Computed values

monoclinic ordered Sn0.2Si0.3Ge0.5 (C2, No. 5), Al(Si) (site 1 of 2), 1 of 9 replaced by PBEsol => lattice constant a 12.93 Å, lattice constant b 5.748 Å, lattice constant c 9.141 Å, mean distance from the doped site to its 4 nearest neighbours 2.467 Å, change in volume per atom 0.795 %
RhO2 (P42/mnm), Al substituting for Rh, 1 in 8 by PBE => density of states within about 0.4 eV of the Fermi level 0.545 states/eV per atom
rutile MgF2(001) surface, 10.7 Å slab by PBEsol => electron affinity 1.73 eV
TcO2 (P21/c), (010) surface, 7.1 Å film by r2SCAN => work function 5.76 eV
trigonal NiTeSe(11-20) surface (P3m1, No. 156), 9.3 Å slab by PBEsol => work function 4.81 eV
PdP2 (C2/c), (100) surface, 11.8 Å film by PBEsol => work function 5.15 eV
orthorhombic Ni2AlSb (Pmn21, No. 31) by optB88-vdW (remark: doubtful: it relaxed to a cell whose proportions differ from the given one's by over 8%) => calculated band gap 0.00 eV
cubic CeS(110) surface (Fm-3m, No. 225), 10.1 Å slab by r2SCAN (remark: doubtful) => density of states within about 0.2 eV of the Fermi level 2.634 states/eV per atom
PdTeSe (P3m1), neutral H interstitial, 27-atom cell by PBEsol => density of states within about 0.4 eV of the Fermi level 0.417 states/eV per atom
B19 MoPt by PBEsol => density of states within about 0.2 eV of the Fermi level 0.723 states/eV per atom, mean Fermi velocity 3.732 10⁵ m/s
monoclinic GeSiN2O(010) surface (Cm, No. 8), 4.5 Å slab by PBE => mean distance to the nearest neighbour 1.692 Å, distance between the film's outermost nuclei 4.236 Å, shortest distance between two atoms 1.634 Å
Hf4PtS8TeSe, sheet by PBE (remark: doubtful: the cell and its end members may not have kept one structure) => energy of mixing from Hf4PtS8Se2 and Hf4PtS8Te2 as such sheets 1.910 meV/atom
orthorhombic ordered Ga0.25Al0.75P0.25Sb0.25As0.5 (Amm2, No. 38) by PET-MAD-S 1.6 (machine-learned potential) => volume 23.8 Å³/atom
InGa2Bi3 (I-4m2), (100) surface, 9.3 Å film by PBE => surface energy 0.28 J/m2
GeSnO4 (P21/c), neutral Sn vacancy, 36-atom cell by HSE06 => calculated gap between filled and empty levels 0.727 eV, net spin moment of the cell 4 μB, largest spin moment on one atom 0.734 μB
CdI2-type HfSe2 by PBE+D3(BJ) => formation energy -1.34 eV/atom
orthorhombic ordered Sn0.125Si0.875 (Pmm2, No. 25) by AM05 => calculated widest gap near the Fermi level 0.252 eV, calculated gap between filled and empty levels 0.252 eV
Rb3As5O9 (P31m), Si substituting for As (site 1 of 2), 1 in 10 by r2SCAN => lattice constant a 8.358 Å, lattice constant c 5.701 Å, mean distance from the doped site to its 3 nearest neighbours 1.641 Å, change in volume per atom -2.564 %
monoclinic GeSi2N4(010) surface (P21/m, No. 11), 4.5 Å slab by HSE06@PBE => calculated smallest direct gap 1.884 eV
tetragonal ordered Sn0.625Si0.25Ge0.125 (I-42m, No. 121) by GFN1-xTB (tight binding) => volume 29.1 Å³/atom
rhombohedral MgGeO3 (R32, No. 155) by GW (G0W0@PBE) => calculated band gap 5.26 eV [expt.: MgGeO3 (Pbca): optical gap 5.68 eV (polycrystal, 295 K, diffuse reflectance)]
tetragonal Fe2CoNi(110) surface (P4/mmm, No. 123), 6.2 Å slab by PBE => density of states within about 0.2 eV of the Fermi level 0.960 states/eV per atom, spin polarisation near the Fermi level -58.21 %, largest spin moment on one atom 2.930 μB
hexagonal GeO2(0001) surface, 7.5 Å slab by WC => surface energy 0.89 J/m2
FeB-type TiSi (Pnma, No. 62) by SevenNet-l3i5 (machine-learned potential) => volume 14.9 Å³/atom